## RuSi2 (I4/mcm, tetragonal)
HSEsol results
remark: without LO-TO splitting
highest phonon wavenumber at q = 0 (without LO–TO splitting): 442 cm⁻¹

## ScNiCu (Cmcm)
LDA (VWN) results
average DOS within approximately ±0.2 eV of the Fermi level: 0.720 states/eV per atom

## Pd5SiAs (P4/mmm, tetragonal)
GGA-PBEsol results
elastic stiffness c33: 234.4 GPa
elastic stiffness c44: 64.48 GPa
VRH Poisson's ratio: 0.372
longitudinal wave velocity of the polycrystalline aggregate: 5.031 km s⁻¹
transverse elastic wave velocity in the polycrystal: 2.271 km s⁻¹
elastic Debye temperature θD: 309.9 K

## Ag2In3 (P-3m1)
r²SCAN results
formation energy: 0.00 eV/atom

## La2AlTe (Cmcm, orthorhombic)
r²SCAN results
average DOS within approximately ±0.2 eV of the Fermi level: 0.690 states/eV per atom

## RbTlS (R3m, rhombohedral)
HSE12s+SOC results
average volume per atom: 34.3 Å^3/atom

## strontium orthogermanate (Sr2GeO4) (Ama2, orthorhombic)
r²SCAN results
theoretical density: 4.770 g/cc
avg. NN distance rNN: 1.940 Å
unit-cell edge length a: 7.915 Å
b-axis length: 9.330 Å
lattice constant c: 5.881 Å
minimum Sr–neighbor distance d_min: 2.355 Å

## Ti6PdAg (Pm-3, cubic)
LDA results
average DOS within approximately ±0.2 eV of the Fermi level: 1.216 states/eV per atom

## cristobalite-type aluminum phosphate (I-4, tetragonal), +0.75% axial strain in the [100] direction
N12-SX results
average volume per atom: 16.9 Å^3/atom
experiment: unstrained AlPO4 (P3221): volume 12.88 Å³/atom (298 K, diffraction)

## BaAgGa3 (I4mm)
vdW-DF-C09 results
remark: doubtful: it includes the strain energy of another functional's geometry
formation energy: -0.45 eV/atom

## CaAgZnSi2 (I-4m2, tetragonal)
rev-vdW-DF2 results
average DOS within approximately ±0.2 eV of the Fermi level: 0.205 states/eV per atom

## Tl2CaF4 (I4/mmm, tetragonal)
HSEsol results
average volume per atom: 19.0 Å^3/atom

## AuPdCuSn (I-4m2, tetragonal)
MACE-MPA-0 (machine-learned potential) results
wavenumber of the lowest-lying optical phonon at the Brillouin zone centre (negative if imaginary): 71.32 cm⁻¹

## SrZn5 (P6/mmm, hexagonal)
LDA results
formation energy: -0.11 eV/atom

## Mo2SSeTe2 (R3m), +2.4% biaxial strain in the (0001) plane
rVV10 results
average volume per atom: 23.6 Å^3/atom

## nickel trifluoride (NiF3) (R-3c, rhombohedral), keeping the PdF3 lattice
HSE results
remark: doubtful: it relaxed to a cell whose proportions differ from the given one's by over 8%
magnetization M: 0.25 μ_B/atom